How well do first-principles methods describe τ-Co23B6?

Volume. In the lab it is 9.87 Å³/atom (diffraction). Calculations give 9.62 Å³/atom with DFT (r2SCAN).

Lattice constant a. In the lab it is 10.462 Å (single crystal, single-crystal X-ray diffraction). Calculations give 10.41 Å with DFT-PBE, 10.36 Å with DFT (r2SCAN) and 10.27 Å with DFT-PBEsol.